DFT results

PET-OMAD-S (machine-learned potential) predicts that zinc-blende ZnS (F-43m) (remark: without LO-TO splitting) has an ω$_{max}$(Γ) of 278 cm^-1. Experimentally, it has a highest zone-centre phonon of 277 cm⁻¹ (Raman scattering at room temperature).

PBEsol gives naquite (FeSi) (at 4.5 GPa) (remark: without LO-TO splitting) an ω$_{max}$(Γ) of 494 cm^-1. In experiments on FeSi (cubic, P213) at ambient pressure, the highest zone-centre phonon is 466 cm⁻¹ (single crystal, 20 K, infrared reflectivity with Kramers-Kronig analysis).

PET-MAD-S 1.6+D3(BJ) (machine-learned potential) predicts that ordered Sc$_{0.5}$Al$_{0.5}$N (P$\bar{4}$m2) (-1.6% isotropic strain within the (001) plane) (remark: without LO-TO splitting) has an ω$_{max}$(Γ) of 711 cm^-1.

PBEsol gives NbFeAs (F-43m) (remark: without LO-TO splitting) an ω$_{max}$(Γ) of 290 cm^-1.

PBEsol predicts that KO3Br (R3m) (+2.4% biaxial strain in the (0001) plane) (remark: without LO-TO splitting) has an ω$_{max}$(Γ) of 769 cm^-1.

PBEsol gives ordered Ga$_{0.5}$In$_{0.5}$N (R3m) (remark: without LO-TO splitting) an ω$_{max}$(Γ) of 649 cm^-1.

PBEsol gives wurtzite ZnO (P63mc) (+1.5% uniaxial strain along [0001]) (remark: without LO-TO splitting) an ω$_{max}$(Γ) of 534 cm^-1. Experiment gives unstrained ZnO (P63mc) a highest zone-centre phonon of 551.7 cm⁻¹ (single crystal, 10 K, inelastic neutron scattering).

PBEsol predicts that GaAl3Sb4 (P-4m2) (remark: without LO-TO splitting) has an ω$_{max}$(Γ) of 335 cm^-1.